Simulation summary

## Al1 As1 Ga2 In1 P3 [Ima2]
PET-OMat-S (machine-learned potential) results
V/N: 22.9 Å^3/atom

## La1 Li1 P2 Pb1 [Pmmm], -2.25% biaxial strain in the (001) plane
vdW-DF-cx results
V/N: 21.1 Å^3/atom

## TiNb3Ru4 [Cmmm], -1% uniaxial strain along [100]
SevenNet-l3i5 (machine-learned potential) results
V/N: 15.7 Å^3/atom

## α-copper indium diselenide
PBE+D3(BJ) results
V/N: 24.6 Å^3/atom
lab value: volume 24.29 Å³/atom (diffraction)

## Mo1 N2 Zr1 [P-3m1], +1% biaxial strain in the (0001) plane
PBEsol results
V/N: 11.0 Å^3/atom

## Si8 Ta3 Ti1 [C222], -1.2% uniaxial strain along [010]
MACE-MPA-0 (machine-learned potential) results
V/N: 14.3 Å^3/atom

## N6 Sc5 Y1 [P4/mmm]
vdW-DF-cx results
V/N: 11.9 Å^3/atom

## Cs2 F1 I1 [R-3m], at 3 GPa
PBE results
V/N: 35.6 Å^3/atom

## Ni3 Sb2 Sn2 [C2/m]
MACE-MPA-0 (machine-learned potential) results
V/N: 18.5 Å^3/atom

## GaAlN2 [P3m1], +1% biaxial strain in the (0001) plane
PET-MAD-S 1.6 (machine-learned potential) results
V/N: 11.1 Å^3/atom

## RbCoRe2O8 [P-3m1]
PBE+U results
V/N: 18.8 Å^3/atom

## HfMoTi2O8 [Cmmm]
PBEsol results
V/N: 11.1 Å^3/atom

## As3 In4 N1 [P-43m]
PET-MAD-S 1.6 (machine-learned potential) results
V/N: 24.6 Å^3/atom

## Ge1 Ni1 Si1 Ta1 [Pm]
PBE results
V/N: 14.8 Å^3/atom

## Hf3SnO8 [P-4m2]
r²SCAN results
V/N: 11.1 Å^3/atom

## As1 In3 P1 Sb1 [P3m1]
PBE results
V/N: 30.7 Å^3/atom

## ordered Sn0.25Ge0.125Si0.625 [Pmm2]
PET-OMAD-S (machine-learned potential) results
V/N: 23.5 Å^3/atom

## ordered MoSe0.25Te1.75 [P3m1], +0.5% uniaxial strain along [1-100]
rev-vdW-DF2 results
V/N: 25.0 Å^3/atom

## C1 Ge1 Si2 [R3m], -1% biaxial strain in the (0001) plane
PBE results
V/N: 15.2 Å^3/atom

## PtSSe [P3m1], P3m1 order with 20% unlike pairs
PBE+D3(BJ) results
V/N: 18.5 Å^3/atom

## B4N3Sb [Imm2]
PBE+D3(BJ) results
V/N: 13.4 Å^3/atom

## Ag1 F1 S1 Sr1 [P4/nmm], -3.6% uniaxial strain along [001]
PBEsol results
V/N: 17.9 Å^3/atom

## Mn2 P2 S3 Se3 [R3], +2% biaxial strain in the (0001) plane
rev-vdW-DF2 results
V/N: 22.0 Å^3/atom

## Ga1 In3 S1 Se3 [P3m1], at 4 GPa
rVV10 results
V/N: 26.0 Å^3/atom

## Ag2S [Cmcm], -0.8% biaxial strain in the (001) plane
PW91 results
remark: doubtful: it relaxed to a cell whose proportions differ from the given one's by over 8%
V/N: 22.3 Å^3/atom
lab value: unstrained Ag2S (P21/c): volume 18.95 Å³/atom (diffraction)

## Cu1 Pt7 [Fm-3m]
AM05 results
V/N: 14.5 Å^3/atom
lab value: volume 14.77 Å³/atom (diffraction)

## Ag9CuIn2Sn4 [Cm], +3% uniaxial strain along [100]
MACE-MPA-0 (machine-learned potential) results
V/N: 20.3 Å^3/atom

## TiO2 (titanium dioxide) [Fd-3m]
PBEsol results
V/N: 24.2 Å^3/atom
lab value: TiO2 (P42/mnm): volume 10.41 Å³/atom (diffraction)

## Se4 Sn1 Zr1 [Cmmm]
PET-OMat-S (machine-learned potential) results
V/N: 27.8 Å^3/atom

## Hf1 O6 Sr2 Zr1 [Amm2]
SevenNet-l3i5 (machine-learned potential) results
V/N: 14.5 Å^3/atom

## Hf3N4 (hafnium(IV) nitride) [I-43d]
SevenNet-l3i5 (machine-learned potential) results
V/N: 15.7 Å^3/atom

## 3R-molybdenum disulfide
LDA results
V/N: 16.9 Å^3/atom
lab value: volume 17.73 Å³/atom (diffraction)